Simulation summary

## rhombohedral lithium vanadium oxide (Li$_{2}$V$_{3}$O$_{7}$) in R3
r²SCAN+U results
atomic volume: 10.1 Å3/atom

## Mo3SI4 in C2/m
r2SCAN results
atomic volume: 35.2 Å3/atom

## NaMgAs in P4/nmm
HSE06 results
atomic volume: 23.0 Å3/atom
observed: volume = 23.26 Å³/atom (diffraction)

## monoclinic potassium indium phosphide (KInP$_{2}$) in P2$_{1}$
r²SCAN+rVV10 results
atomic volume: 27.9 Å3/atom

## Cs2PdI6 in I4/mmm, no spin
r²SCAN+rVV10 results
atomic volume: 40.2 Å3/atom

## NiBe2B2 in I4/mmm
r2SCAN results
atomic volume: 7.8 Å3/atom

## ZrSnN2 in R3m
r2SCAN results
atomic volume: 16.6 Å3/atom

## tetragonal yttrium scandium germanide (YSc$_{3}$Ge) in I4/mmm
r2SCAN results
atomic volume: 23.9 Å3/atom

## tetragonal strontium chromium arsenide (SrCrAs) in P4/nmm
r2SCAN results
atomic volume: 23.6 Å3/atom

## monoclinic lanthanum manganese oxide (LaMnO$_{3}$) in C2/c
r²SCAN+U+rVV10 results
atomic volume: 12.0 Å3/atom
observed: LaMnO3 (Pnma): volume = 12.24 Å³/atom (298 K, diffraction)

## orthorhombic thorium ruthenium silicide (Th$_{2}$RuSi$_{3}$) in C222$_{1}$
r2SCAN results
atomic volume: 20.6 Å3/atom

## orthorhombic Pt$_{6}$S$_{5}$Br$_{2}$ in Amm2
HSE06+D3 results
atomic volume: 19.9 Å3/atom

## monoclinic cesium silver chloride (CsAgCl$_{2}$) in C2/c
r²SCAN+rVV10 results
atomic volume: 30.7 Å3/atom
observed: CsAgCl2 (Cmcm): volume = 29.84 Å³/atom (diffraction)

## monoclinic YCI in C2/m
r²SCAN+rVV10 results
atomic volume: 24.6 Å3/atom
observed: volume = 24.03 Å³/atom (diffraction)

## alpha-BiI
HSE06+D3 results
atomic volume: 37.5 Å3/atom
observed: volume = 39.31 Å³/atom (diffraction)

## triclinic LiCaC$_{2}$N in P1
r2SCAN results
atomic volume: 12.3 Å3/atom

## monoclinic strontium bismuth oxide (SrBiO$_{3}$) in P2$_{1}$/c
PBE results
atomic volume: 16.0 Å3/atom
observed: volume = 15.38 Å³/atom (diffraction)

## trigonal potassium palladium fluoride (K$_{2}$PdF$_{6}$) in P$\bar{3}$m1
r2SCAN results
atomic volume: 14.5 Å3/atom
observed: volume = 14.68 Å³/atom (diffraction)

## TlSe-type TlInTe$_{2}$
HSE06 results
atomic volume: 34.0 Å3/atom
observed: volume = 32.38 Å³/atom (diffraction)

## tetragonal TaBO$_{4}$ in P4/nbm
r2SCAN results
atomic volume: 8.0 Å3/atom
observed: TaBO4 (I41/amd): volume = 8.82 Å³/atom (diffraction)

## Cs2Co2Te2Cl in I4/mmm
r²SCAN+rVV10 results
atomic volume: 29.0 Å3/atom

## rhombohedral zinc iron oxide (ZnFe$_{3}$O$_{6}$) in R3
r²SCAN+U results
atomic volume: 10.0 Å3/atom

## C40 VSi$_{2}$ in P6$_{2}$22
PBE results
atomic volume: 12.8 Å3/atom
observed: volume = 12.82 Å³/atom (diffraction)

## scheelite-type RbRuO$_{4}$
r²SCAN+rVV10 results
atomic volume: 18.0 Å3/atom

## orthorhombic potassium chromium fluoride (K$_{3}$Cr$_{4}$F$_{12}$) in Pmm2
r²SCAN+U results
atomic volume: 14.4 Å3/atom

## rhombohedral lithium aluminum telluride (Li$_{8}$Al$_{4}$Te) in R$\bar{3}$m
PBE results
atomic volume: 17.0 Å3/atom

## hexagonal ZrTi intermetallic in P6/mmm
r2SCAN results
atomic volume: 20.6 Å3/atom

## cubic KIF$_{6}$ in Fm$\bar{3}$m
PBE results
atomic volume: 26.1 Å3/atom

## SiBr3F in Pnma
r²SCAN+D4 results
atomic volume: 31.2 Å3/atom

## cubic LaTh$_{3}$ intermetallic in Pm$\bar{3}$m
r2SCAN results
atomic volume: 32.7 Å3/atom

## rhombohedral radium actinium niobium oxide (Ra$_{2}$AcNbO$_{6}$) in R3
r²SCANh results
atomic volume: 17.9 Å3/atom

## monoclinic sodium lithium aluminum hydride (Na$_{2}$LiAlH$_{6}$) in P2$_{1}$/c
PBEsol results
atomic volume: 9.7 Å3/atom